PET-MAD-S 1.6 (machine-learned potential) gives vacancy-ordered double perovskite PtRb₂Cl₆ [Fm-3m, no. 225] a vL (polycrystal) of 2.490 km/s, a polycrystalline shear wave velocity of 1.423 km/s and a Debye temperature derived from elastic moduli of 155.4 K. PET-OMat-S+D3(BJ) (machine-learned potential) gives tetragonal Al₂GaP₂As [I-4m2, no. 119] (remark: without LO-TO splitting) a highest-frequency Γ mode without LO–TO splitting of 446 cm⁻¹. LAK gives tetragonal GaYN₂ [P-4m2, no. 115] (+1.5% biaxial strain in the (110) plane, other dimensions held) a reciprocal of the direction-averaged inverse hole effective mass of 1.557 m_e, a strain energy per atom of 6.651 meV atom⁻¹ and an average in-plane normal stress (+ tensile, − compressive) of 4.050 GPa. DFT (r2SCAN) gives hexagonal ScP₂ [P6/mmm, no. 191] a density of 3.558 g/cm^3, a mean nearest-neighbour (NN) spacing of 2.533 Å, a unit cell dimension a of 4.049 Å, a cell parameter along the c axis of 3.514 Å and an average distance from the P site to its 3 nearest neighbors of 2.338 Å. EDIP (force field) predicts that 2H-SiC [P6₃mc, no. 186] (-0.75% biaxial strain in the (10-10) plane) has a strain energy per atom of 1.785 meV atom⁻¹ and an average in-plane normal stress (+ tensile, − compressive) of -3.731 GPa. Experimentally, CdTe (F-43m) has a shear modulus of 14.2 GPa. Experimentally, CdTe (phase not stated) has a Young's modulus of 35.9 GPa (polycrystal, 77 K, hot-pressed Irtran). DFT-PBEsol predicts that wurtzite CdTe [P63mc] has a modulus of rigidity (Hill average) of 13.80 GPa, a modulus of elasticity (Hill average) of 37.30 GPa, an elastic tensor component C11 of 61.07 GPa, an elastic tensor component C12 of 35.04 GPa and an elastic tensor component C13 of 28.22 GPa. DFT (LDA) predicts that rhombohedral NaSbN₂ [R-3m, no. 166] has a CBM effective mass of 0.18 m_e. DFT-PBEsol predicts that rhombohedral Al₃GaN₄ [R-3m, no. 166] (remark: without LO-TO splitting) has a highest-frequency Γ mode without LO–TO splitting of 807 cm⁻¹. Experimentally, ZrTe (P-6m2) has a = 3.763, c = 3.862 Å (diffraction). DFT-PBEsol predicts that ZrTe [P-6m2] has a unit cell dimension a of 3.738 Å, a cell parameter along the c axis of 3.856 Å, a density of 7.787 g/cm^3 and a mean nearest-neighbour (NN) spacing of 2.894 Å. WC predicts that B2 ZrRu [Pm-3m] (+3% biaxial strain in the (001) plane) has a N(E) within ~0.2 eV of EF of 0.340 states/eV per atom, a strain energy per atom of 35.35 meV atom⁻¹ and an average in-plane normal stress (+ tensile, − compressive) of 10.61 GPa. DFT-PBEsol predicts that cubic In₄Sb₃P [P-43m, no. 215] has a vL (polycrystal) of 3.717 km/s, a polycrystalline shear wave velocity of 1.982 km/s and a Debye temperature derived from elastic moduli of 207.2 K. Measurements on OsB2 (Pmmn) find a = 4.684, b = 2.871, c = 4.075 Å (on the paper's own axes) and a density of 12.828 g/cm³ (X-ray). DFT-PBEsol predicts that orthorhombic OsB₂ has a unit cell dimension a of 2.863 Å, a unit-cell parameter b of 4.670 Å, a cell parameter along the c axis of 4.063 Å, a density of 12.95 g/cm^3, a mean nearest-neighbour (NN) spacing of 1.934 Å and a minimum first-shell distance around Os of 2.167 Å. DFT-PBEsol predicts that cubic Y₄PS₃ [Pm-3m, no. 221] has a N(E) within ~0.4 eV of EF of 0.357 states/eV per atom, a modulus of rigidity (Hill average) of 59.44 GPa, a modulus of elasticity (Hill average) of 149.2 GPa, a Γ-point frequency of the computational cell's topmost phonon branch of 315.8 cm⁻¹, a νH of 0.255 and a vL (polycrystal) of 6.114 km/s. DFT-PBEsol gives rhombohedral TaTiC₂ [R-3m, no. 166] a cell volume per atom of 10 Å3/atom. DFT-PBEsol predicts that tetragonal Ti₂MoHfN₄ [P4mm, no. 99] has a formation enthalpy of -1.5 eV per atom. DFT-PBE predicts that delta-Ni₂Al₃ [P-3m1, no. 164] has a cell volume per atom of 14 Å3/atom. DFT-PBEsol gives half-Heusler PtHfGe [F-43m, no. 216] (+1.6% uniaxial strain along [001]) a density of 12.92 g/cm^3, a mean nearest-neighbour (NN) spacing of 2.651 Å, a minimum first-shell distance around Pt of 2.651 Å, a longest center-to-vertex distance in the Pt coordination polyhedron of 2.651 Å and a mean ε_trans of -0.584 %. In the lab, unstrained AlAs (F-43m) shows an electron mass of 0.71 m_e (low temperature). DFT (r2SCAN) predicts that zinc-blende AlAs [F-43m, no. 216] (+1% uniaxial strain along [001], other dimensions held) has a CBM effective mass of 0.32 m_e. DFT-PBE gives hexagonal AuScGe [P6₃mc, no. 186] (remark: doubtful) a N(E) within ~0.2 eV of EF of 0.172 states/eV per atom. DFT-PBE gives InB3N4 [P-43m] a lowest zone-center optical phonon frequency (negative if imaginary) of 268.6 cm⁻¹, an average electronic part of the relative permittivity of 5.636, a n_avg (long-wavelength limit, mean over directions) of 2.374 and a double refraction (ne − no) of 0.000. WC gives gray tin (Sn) (-0.8% uniaxial strain along [110]) a N(E) within ~0.2 eV of EF of 0.079 states/eV per atom. GFN1-xTB (tight binding) predicts that InAlP2 [P-4m2] (-1.2% uniaxial strain along [100]) has a strain energy per atom of 0.874 meV atom⁻¹ and a uniaxial tensile stress (negative in compression) of -1.002 GPa. In experiments on Ca2N (R-3m) at ambient pressure, the volume is 24.02 Å³/atom (298 K, diffraction). MACE-MPA-0 (machine-learned potential) predicts that Ca2N [R-3m] (at 2 GPa) has a cell volume per atom of 22 Å3/atom. DFT-PBEsol gives tetragonal ZnCdS₂ [P-4m2, no. 115] a cell volume per atom of 22 Å3/atom. DFT-PBEsol predicts that trigonal TaMoCN [P3m1, no. 156] has a formation enthalpy of -0.6 eV per atom. DFT (r2SCAN) gives L10 TiGa [P4/mmm] a ρ0λ within the basal plane of 8.992 10⁻¹⁶ Ω m² and a c-axis resistivity–mean free path product of 12.44 10⁻¹⁶ Ω m². As measured, unstrained WC (P-6m2) has a volume of 10.38 Å³/atom (300 K, diffraction). DFT-PBEsol predicts that α-WC (+2% biaxial strain in the (0001) plane) has a cell volume per atom of 11 Å3/atom. When Li (Im-3m) is measured, the resistivity is 8.55 μΩ cm (273 K, conductivity). DFT (r2SCAN) gives hcp Li [P63/mmc] an electron-phonon resistivity at 300 K of 9 micro-ohm cm. Experimentally, CaSe (Fm-3m) has a smallest direct gap of 4.9 eV (NaCl type, single crystal, 2 K, direct gap at X point). hybrid DFT (HSE06) predicts that rock-salt CaSe [Fm-3m] has a calculated minimum direct energy gap of 4.094 eV. DFT-PBEsol gives trigonal Sn₂PtPd [P-3m1, no. 164] a lowest zone-center optical phonon frequency (negative if imaginary) of 94.30 cm⁻¹, a phonon resistivity ρph perpendicular to c at T = 300 K of 6.901 micro-ohm cm, an e-ph resistivity at 300 K (I ∥ c) of 18.05 micro-ohm cm, an electron-phonon coupling strength λ of 0.381 and an average distance an electron travels between collisions at 300 K of 12.31 nm. DFT (LDA) predicts that trigonal AlYN₂ [P3m1, no. 156] has a reciprocal of the direction-averaged inverse hole effective mass of 1.716 m_e. Experimentally, NaI (Fm-3m) has a shear modulus of 8.59 GPa (NaCl structure, polycrystal, 298 K, Voigt-Reuss-Hill average of single-crystal constants, from single-crystal elastic constants), a Young's modulus of 22 GPa, a C11 of 30.3 GPa (NaCl type, single crystal, 298 K) and a C12 of 8.8 GPa (NaCl structure, single crystal, 298 K, adiabatic, ultrasonic). DFT-PBEsol gives NaI [Fm-3m] a reciprocal of the direction-averaged inverse hole effective mass of 0.730 m_e, a modulus of rigidity (Hill average) of 9.38 GPa, a modulus of elasticity (Hill average) of 23.88 GPa, an elastic tensor component C11 of 37.33 GPa and an elastic tensor component C12 of 7.69 GPa.